Simulation summary

G0W0@r2SCAN gives SnCaSr (#62) (atoms: as cut, against: InP) a calculated band gap by G0W0 of 0.76 eV. Measurements on SiC (P63mc) find a band gap of 3.2 eV (2H). G0W0@r2SCAN predicts that 2H-SiC (P63mc) has a calculated band gap by G0W0 of 3.51 eV. G0W0@r2SCAN predicts that Pr3TaO4Cl6 (P63/m) (remark: 4f levels left out) has a calculated band gap by G0W0 of 6.33 eV. In experiments on Ba3V2O8 (R-3m), the optical gap is 4.0 eV (rhombohedral, fundamental absorption boundary, optical absorption). G0W0@r2SCAN predicts that Ba3V2O8 (R-3m) has a calculated band gap by G0W0 of 6.16 eV. Experimentally, CaF2 (Fm-3m) has a band gap of 12.5 eV. G0W0@r2SCAN predicts that fluorite CaF2 has a calculated band gap by G0W0 of 11.63 eV. In experiments on AlN (F-43m), the band gap is 5.34 eV (zincblende). G0W0@r2SCAN gives zincblende AlN a calculated band gap by G0W0 of 5.35 eV. G0W0@r2SCAN gives ordered Zr0.75Ti0.25O2 (#121) a calculated band gap by G0W0 of 5.52 eV. G0W0@r2SCAN gives ordered CdTe0.25S0.75 (#160) a calculated band gap by G0W0 of 0.94 eV. In the lab, Mg2SiO4 (Pnma) shows a band gap of 8.8 eV (forsterite, olivine, approximate). G0W0@r2SCAN predicts that forsterite (Mg2SiO4) (Pnma) has a calculated band gap by G0W0 of 8.40 eV. In the lab, SnSe2 (CdI2 type (C6), P-3m1) shows a band gap of 1.0 eV (indirect). G0W0@r2SCAN gives SnSe2 (#122) a calculated band gap by G0W0 of 2.25 eV. G0W0@r2SCAN gives ZnInAsSe (R3m) a calculated band gap by G0W0 of 1.16 eV. G0W0@r2SCAN gives PbBa2B6O12 (#167) a calculated band gap by G0W0 of 6.67 eV. G0W0@r2SCAN gives WK2O4 (#12) a calculated band gap by G0W0 of 7.37 eV. In the lab, Ba2In2O5 (Ima2) shows an optical gap of 2.94 eV (at an unstated temperature, by diffuse reflectance spectroscopy, on a polycrystal). G0W0@r2SCAN gives Ba2In2O5 (Ima2) a calculated band gap by G0W0 of 2.58 eV. As measured, Mg0.5Zn0.5O (alloy, P63mc) has a band gap of 4.5 eV (film). G0W0@r2SCAN gives ordered Mg0.5Zn0.5O (#26) a calculated band gap by G0W0 of 4.75 eV. In the lab, Zn2SiO4 (willemite, R-3) shows a band gap of 5.4 eV. G0W0@r2SCAN gives Zn2SiO4 phase III a calculated band gap by G0W0 of 5.84 eV. In experiments on ScHoO3 (Pnma), the band gap is 5.95 eV (film, ellipsometry). G0W0@r2SCAN gives ScHoO3 (#62) (remark: 4f levels left out) a calculated band gap by G0W0 of 7.24 eV. Experimentally, Bi2OS2 (P4/nmm) has a band gap of 0.99 eV (tetragonal layered, CeOBiS2 type, powder, diffuse reflectance). G0W0@r2SCAN gives Bi2OS2 (P4/nmm) a calculated band gap by G0W0 of 1.36 eV. G0W0@r2SCAN predicts that Hf2(CN2)N2 (P-3m1) has a calculated band gap by G0W0 of 3.76 eV. G0W0@r2SCAN gives InYN2 (#51) a calculated band gap by G0W0 of 1.34 eV. G0W0@r2SCAN predicts that CdGa4As4S (R3m) has a calculated band gap by G0W0 of 1.20 eV. G0W0@r2SCAN gives CdCa5O6 (#12) (atoms: as cut) a calculated band gap by G0W0 of 5.32 eV. G0W0@r2SCAN gives ZrSnTe4 (Cmc21) a calculated band gap by G0W0 of 0.67 eV. Measurements on In2Li2SiS6 (Cc) find a band gap of 3.61 eV (powder). G0W0@r2SCAN predicts that In2Li2SiS6 (#9) has a calculated band gap by G0W0 of 3.86 eV.